Computed values

WC run on strontium disilicide in P-3m1 finished: atomic volume = 23.1 Å3/atom [expt.: SrSi2 (P4132): volume = 23.26 Å³/atom (diffraction)]
PBEsol run on GaLu3O6 in R3 finished: electron effective mass = 0.37 m_0
PBEsol run on LaTiSc2O6 in P-3m1 finished: mass per unit volume = 4.713 g/cm^3, mean nearest-neighbour distance = 2.082 Å, a = 3.572 Å, lattice parameter c = 11.88 Å, average distance from the Ti site to its 6 nearest neighbors = 2.180 Å
PBEsol run on CoNi2Si6 in Immm, uniaxial [100] strain of -3% finished: near-Fermi-level density of states (DOS, window half-width ≈ 0.2 eV) = 0.143 states/eV per atom, ΔE vs. the undeformed cell = 8.364 meV per atom, uniaxial stress (tension positive) = -7.048 GPa
PBEsol run on CrPt2CoO4 in C2/m, -1.5% (001) biaxial strain finished: calculated E_gap = 0.00 eV
SevenNet-0 (machine-learned potential) run on SnGe in F-43m finished: polycrystalline shear wave velocity = 1.484 km/s, Debye characteristic temperature from elastic data = 160.3 K
PBEsol run on ZrMg in P4/mmm, at the lattice parameters of PdMg finished: calculated E_gap = 0.00 eV
HSEsol run on AlSi2NbO8 in I-4m2 finished: calculated E_gap = 4.75 eV
PET-OMat-S (machine-learned potential) run on InAlN2 in P3m1, +3% uniaxial strain along [0001] finished: ΔE vs. the undeformed cell = 9.373 meV per atom, uniaxial stress (tension positive) = 7.683 GPa
PET-OMat-S (machine-learned potential) run on MoTa3O8 in Cm, under an applied pressure of 6 GPa finished: atomic volume = 13.4 Å3/atom
PBEsol run on SnGeSiSe6 in P2, -0.8% (100) biaxial strain finished: a = 6.868 Å, lattice parameter b = 7.532 Å, lattice parameter c = 6.904 Å, mass per unit volume = 3.641 g/cm^3, mean nearest-neighbour distance = 2.349 Å, shortest Ge–X distance (X in the first shell) = 2.374 Å
r2SCAN run on Sn2SSe in P4/nmm finished: mass per unit volume = 5.214 g/cm^3, mean nearest-neighbour distance = 2.659 Å, a = 4.201 Å, lattice parameter c = 12.58 Å, average distance from the Sn site to its 6 nearest neighbors = 3.031 Å
PBE run on LuCoGe3 in Cmmm finished: ΔH_f = -0.47 eV/atom
PBEsol run on Hf2ZrTiO8 in Cm, +3% uniaxial strain along [001], other dimensions held finished: hole conductivity effective mass (directional harmonic mean) = 2.829 m_0, uniaxial stress (tension positive) = 9.376 GPa
rev-vdW-DF2 run on HfCl3 in C2/m finished: shortest interatomic distance involving Hf = 2.457 Å
revTPSS run on o-hafnium oxide in Pca21 finished: calculated direct gap E_g,dir = 4.692 eV [expt.: HfO2 (monoclinic, P21/c): smallest direct gap = 5.61 eV (powder, 300 K, diffuse reflectance)]